1. HgAs2O6 (P-31m, #162): HSE06@PBE calculated band gap Eg 2.4 eV
2. stannite-type copper iron tin selenide: HSE06 hybrid DFT calculated band gap Eg 1.0 eV; vs experiment: Cu2FeSnSe4 (stannite, I-42m): optical gap = 1.18 eV (approximate, film grown at 400 C, UV-visible spectrophotometry)
3. GdAu2 (P6/mmm, #191), at 3 GPa: LDA+U calculated band gap Eg 0.0 eV
4. lithium metaaluminate (LiAlO2) (R-3m, #166): revPBE calculated band gap Eg 4.1 eV
5. FeB-type zirconium monogermanide: GGA-PBEsol calculated band gap Eg 0.0 eV; vs experiment: band gap = 0 eV (metallic, no gap)
6. SnPtS2Se2 (P2/m, #10): DFT-LDA calculated band gap Eg 0.2 eV
7. InAlO3 (R3m, #160): HSE06 hybrid DFT calculated band gap Eg 3.9 eV
8. ordered Cd0.5Zn0.5Te (Pmm2, #25), +0.5% biaxial strain in the (001) plane: GGA-PBE calculated band gap Eg 0.7 eV
9. LaScAl2O6 (Imm2, #44), +1% uniaxial strain along [001]: GGA-PBE calculated band gap Eg 3.7 eV
10. Li4PCl (R-3m, #166), +2% biaxial strain in the (0001) plane: rSCAN calculated band gap Eg 1.1 eV
11. strontium manganese trioxide (SrMnO3) (C2221, #20), +3% biaxial strain in the (001) plane, other dimensions held: GGA-PBEsol (remark: not the ground state) calculated band gap Eg 0.6 eV; vs experiment: SrMnO3 (4H hexagonal perovskite, P63/mmc): band gap = 2.5 eV (film, UV-Vis transmission)
12. Sr2ZrHfO6 (P4/mmm, #123), at 4 GPa: r2SCAN meta-GGA calculated band gap Eg 4.1 eV
13. SrFeCO2 (P4/mmm, #123), +1.5% uniaxial strain along [001], other dimensions held: RPBE calculated band gap Eg 0.0 eV
14. HfZr5N6 (P-6m2): DFT-LDA calculated band gap Eg 0.0 eV
15. MgCdSSe (Pmm2, #25), +0.5% uniaxial strain along [010]: GGA-PBE calculated band gap Eg 1.7 eV
16. ZnI2O6 (P21, #4): GGA-PBEsol calculated band gap Eg 2.9 eV; vs experiment: band gap = 3.9 eV (powder, optical absorption edge)
17. WNb3 (P4/mmm), +0.8% biaxial strain in the (100) plane: revPBE calculated band gap Eg 0.0 eV
18. Al2B3N3P2 (Cm, #8), at 5 GPa: LAK calculated band gap Eg 1.3 eV
19. BaBe3O4 (P-62c, #190): PBE0@PBE calculated band gap Eg 6.6 eV
20. ZrPdSe4 (P2/m): DFT-LDA calculated band gap Eg 0.0 eV
21. TiSn3S2Se6 (P3m1, #156): DFT-LDA (remark: doubtful: the gap is so narrow that the bands may be crossed or inverted) calculated band gap Eg 0.1 eV
22. antifluorite dilithium telluride (Fm-3m, #225), +2.25% uniaxial strain along [001]: WC+SOC calculated band gap Eg 2.0 eV
23. TiTaCoAl3 (Amm2, #38), +2.25% biaxial strain in the (010) plane: GGA-PBEsol calculated band gap Eg 0.0 eV
24. Ti2WCu3 (P3m1, #156), at 15 GPa: r2SCAN meta-GGA calculated band gap Eg 0.0 eV
25. WMo3Te8 (Pm), +1% uniaxial strain along [010]: PBE+D3(BJ) calculated band gap Eg 0.0 eV
26. W2Mo2S7Se (Pm, #6), -1% uniaxial strain along [010]: HSE06@PBE calculated band gap Eg 1.3 eV
27. Ti4NiCu3Al4 (Pm, #6), +0.75% biaxial strain in the (001) plane: GGA-PBE calculated band gap Eg 0.0 eV
28. elpasolite cesium lithium yttrium chloride (Fm-3m, #225), +1% biaxial strain in the (110) plane, other dimensions held: HSE06@PBE calculated band gap Eg 6.6 eV; vs experiment: unstrained Cs2LiYCl6 (Fm-3m): band gap = 7.5 eV (estimate from optical spectroscopy)
29. K4PtNiH4 (P4/mmm, #123), -1% uniaxial strain along [110]: B3LYP calculated band gap Eg 1.2 eV
30. platinum monosulfide (PtS) (P42/mmc, #131): HSEsol calculated band gap Eg 1.6 eV; vs experiment: band gap = 0.64 eV (thermal gap)
31. lithium hexafluoroplatinate(IV) (Li2PtF6) (P42/mnm, #136), +1% biaxial strain in the (001) plane: GGA-PBE calculated band gap Eg 2.3 eV
32. Rb4PtPdF12 (R-3m, #166), on the lattice of Cs4PtPdF12: PBE0@PBE calculated band gap Eg 4.5 eV